formula & space group & case & expt. & theory & remark & result \\
\hline
hcp Ru & - & - & volume = 13.55 Å³/atom (diffraction) & LDA & - & cell volume per atom 13.1 Å3/atom \\
alpha-Fe$_{2}$SiO$_{4}$ & - & - & formation enthalpy = -1481.6 kJ/mol (fayalite, 298.15 K) & RPBE & - & enthalpy of formation -1.54 eV per atom \\
cubic RbCoF$_{3}$ & Pm$\bar{3}$m & - & - & AM05 & the same as without the splitting, since it is a metal in AM05 & NAC-corrected ω$_{max}$ at Γ 356 cm⁻¹ \\
inverse spinel CoGa$_{2}$O$_{4}$ & Imma & - & - & PBE+U & in its own antiferromagnetic order & magnetization M 0.00 μ_B/atom \\
Heusler Ni$_{2}$VSn & - & - & - & r2SCAN+D4 & - & enthalpy of formation -0.15 eV per atom \\
geikielite (MgTiO$_{3}$) & R$\bar{3}$ & - & highest zone-centre phonon = 714 cm⁻¹ (powder, 293 K, Raman spectroscopy) & revPBE & without LO-TO splitting & highest-frequency Γ mode without LO–TO splitting 680 cm⁻¹ \\
orthorhombic MoBr$_{3}$ & Pmmn & - & MoBr3 (phase not stated): formation enthalpy = -284 kJ/mol (298 K) & r2SCAN0 & - & enthalpy of formation -1.00 eV per atom \\
cubic DyAs & Fm$\bar{3}$m & - & formation enthalpy = -78.1 kcal/mol (NaCl structure) & BEEF-vdW & - & enthalpy of formation -1.51 eV per atom \\
orthorhombic EuGa$_{2}$Se$_{4}$ & Fddd & at the r2SCAN+rVV10 geometry & - & B3LYP & - & calculated energy band gap 2.22 eV \\
KOs2O6 & Fd-3m & - & a = 10.09 Å (beta-pyrochlore) & SCAN & - & cell length a 10.054 Å \\
rock-salt LaN & Fm$\bar{3}$m & - & formation enthalpy = -302 kJ/mol (rock salt) & BEEF-vdW, with its ensemble's spread & - & enthalpy of formation -1.29 eV per atom \\
rhombohedral Tl$_{3}$AsSe$_{3}$ & R3m & - & - & r2SCAN+rVV10, corrected for spin-orbit coupling & - & enthalpy of formation -0.32 eV per atom \\
A15 Ti3Ir & Pm-3n & - & a = 5.01 Å (A15) & HSE06 & - & cell length a 4.992 Å \\
RbPb2Br5 & I4/mcm & - & a = 8.43, c = 14.5 Å (K3_4) & PBE & - & cell length a 8.565 Å; cell length c 15.344 Å \\
hexagonal Ca$_{5}$(PO$_{4}$)$_{3}$F & P6$_{3}$/m & - & shear modulus = 46.4 GPa (fluorapatite, mineral, ultrasonic), Young's modulus = 120 GPa (single crystal), Poisson's ratio = 0.28 (apatite, powder, natural mineral, isotropic compact, extrapolated from high pressure to full density, ultrasonic wave propagation), C11 = 152 GPa (ultrasonic), C12 = 46 GPa (fluorapatite, 298 K), C13 = 56 GPa (apatite) & revTPSS & - & polycrystalline shear modulus G 43.6 GPa; polycrystalline elastic modulus E 112 GPa; aggregate Poisson's ratio 0.285; elastic modulus C$_{11}$ 141 GPa; elastic modulus C$_{12}$ 42.7 GPa; elastic modulus C$_{13}$ 62.3 GPa \\
orthorhombic BiMg$_{2}$VO$_{6}$ & Pnma & - & - & r2SCAN & - & cell volume per atom 13.2 Å3/atom \\